Computed values

Formula, Space group, Functional, Average volume per atom [Å3/atom], measured
tetragonal AgInS2, -, HISS, 24.5, volume = 24.16 Å³/atom (diffraction)
rhombohedral Cd7SeTe6, R3m, DFT (r2SCAN), 34.3, -